1. rutile-type CoF2, -3.6% biaxial strain in the (001) plane: r²SCAN perpendicular strain ε_⊥ along the (001) normal 3.369 %
2. double perovskite WNiBa2O6: PBEsol polycrystalline shear modulus in the Voigt-Reuss-Hill approximation 74.94 GPa, Hill-averaged Young's modulus 192.3 GPa, single-crystal elastic constant C11 228.9 GPa, single-crystal elastic constant C12 107.2 GPa, single-crystal elastic constant C44 86.13 GPa, maximum local spin moment 1.580 μ_B [experiment: ordered moment = 2.3 μB (perovskite, for Ni, neutron diffraction)]
3. rutile MgF2, at 7.5 GPa: PBEsol calculated bandgap 7.39 eV [experiment: MgF2 (P42/mnm) at ambient pressure: optical gap = 11.8 eV (single crystal)]
4. HfTa2Si6 (#21): PET-OMat-S (machine-learned potential) polycrystalline shear modulus in the Voigt-Reuss-Hill approximation 114.1 GPa, Hill-averaged Young's modulus 278.6 GPa
5. cubic ZnTe: PBE0 calculated bandgap 2.73 eV [experiment: band gap = 2.25 eV (cubic, 300 K)]
6. Fe4AsPCl2 (P4mm), +3% biaxial strain in the (001) plane: PBE+D3(BJ) lattice parameter a 3.541 Å, c lattice constant 22.52 Å, density 4.709 g/cm^3, average nearest-neighbor distance 2.365 Å, shortest bond length from Cl to its first coordination sphere 2.410 Å, maximum first-shell bond length around chlorine 2.425 Å
7. GaAuHf (#187), +4.5% biaxial strain in the (0001) plane: PET-OMat-S (machine-learned potential) (remark: doubtful) elastic strain energy 31.24 meV atom⁻¹, average in-plane stress (tensile positive) 7.031 GPa
8. ordered Ga1.5Al0.5BN3 (#8): LDA calculated bandgap 1.68 eV
9. ordered Na0.25Rb0.75H (#47), +1% uniaxial strain along [010], other dimensions held: LDA hole conductivity effective mass (directional harmonic mean) 0.626 m₀
10. CoIrBi2O6 (#99): r²SCAN net magnetization 0.38 μB per atom
11. rhombohedral TiBaO3, +2% biaxial strain in the (0001) plane: PBE elastic strain energy 8.188 meV atom⁻¹, average in-plane stress (tensile positive) 4.876 GPa
12. Al2InBN4 (#8): PBE+D3(BJ) (remark: doubtful) hole conductivity effective mass (directional harmonic mean) 0.845 m₀
13. WTi (#123): MACE-MPA-0 (machine-learned potential) mean atomic volume 16.2 A^3/atom
14. rock-salt EuS (Fm-3m), +1.6% uniaxial strain along [111]: PBE net magnetization 3.48 μB per atom [experiment: unstrained EuS (rock-salt, Fm-3m): saturation moment per atom = 3.44 μB]
15. Ir8HfSc3 (#160): r²SCAN formation energy -0.79 eV atom⁻¹
16. ZrPI, isolated sheet, +1% biaxial strain in its plane: PET-MAD-S 1.6 (machine-learned potential) (remark: without LO-TO splitting) highest-frequency Γ mode without LO–TO splitting 301 cm^-1
17. anatase TiO2, +2.4% uniaxial strain along [001]: PET-MAD-S 1.6 (machine-learned potential) lowest zone-center optical phonon frequency (negative if imaginary) 123.2 cm^-1
18. In2YAlN4 (P3m1), +2.25% biaxial strain in the (0001) plane: HSE06@PBE calculated direct band gap 1.528 eV
19. Mo3TaS8 (#187), +4.5% biaxial strain in the (0001) plane, other dimensions held: PBE+D3(BJ) average nearest-neighbor distance 2.453 Å, shortest bond length from Mo to its first coordination sphere 2.444 Å, maximum first-shell bond length around molybdenum 2.446 Å
20. AlGaS3 (#155): MACE-MPA-0+D3(BJ) (machine-learned potential) polycrystalline shear modulus in the Voigt-Reuss-Hill approximation 36.59 GPa, Hill-averaged Young's modulus 97.81 GPa, single-crystal elastic constant C11 160.1 GPa, single-crystal elastic constant C12 83.25 GPa, single-crystal elastic constant C13 61.09 GPa, single-crystal elastic constant C33 167.7 GPa
21. CuCo5 (#164): WC net magnetization 1.35 μB per atom
22. InGaS2 (P-6m2), on the lattice of InGaSe2: PBEsol calculated direct band gap 0.497 eV
23. In4SiO8 (C2/m), at 1.5 GPa: rev-vdW-DF2 calculated bandgap 1.19 eV
24. MgZnGe2O6 (R3), -1% biaxial strain in the (0001) plane: PBEsol lattice parameter a 4.920 Å, c lattice constant 13.92 Å, density 5.648 g/cm^3, average nearest-neighbor distance 1.893 Å, shortest bond length from Zn to its first coordination sphere 1.982 Å, maximum first-shell bond length around zinc 1.982 Å
25. KI (#63): r²SCAN calculated bandgap 4.21 eV [experiment: KI (Fm-3m): band gap = 6.34 eV]
26. Ga4N (Pm-3m): SevenNet-l3i5 (machine-learned potential) formation energy 0.27 eV atom⁻¹
27. NbLiO3 (#12): PBEsol mean atomic volume 11.9 A^3/atom [experiment: NbLiO3 (R3c): volume = 10.63 Å³/atom (293 K, diffraction)]
28. body-centered cubic Nb: PBE bulk modulus 172 GPa [experiment: bulk modulus = 170.3 GPa (bcc, polycrystal, 298 K)]
29. GaNaSSe, isolated sheet, on the lattice of InGaSSe: PBEsol (remark: doubtful) vacuum work function 7.36 eV
30. Mo2WTaSe8 (#187), -1.6% biaxial strain in the (0001) plane: LDA D(E) averaged from about 0.4 eV below to about 0.4 eV above E_F 0.212 states/eV per atom
31. NbWS4 (#187): rev-vdW-DF2 density 6.035 g/cm^3, average nearest-neighbor distance 2.445 Å, lattice parameter a 3.243 Å, c lattice constant 12.23 Å, mean distance d_avg of the 6 nearest atoms from the Nb site 2.460 Å
32. AlGaInAs3 (#44): PET-OMat-S (machine-learned potential) formation energy -0.33 eV atom⁻¹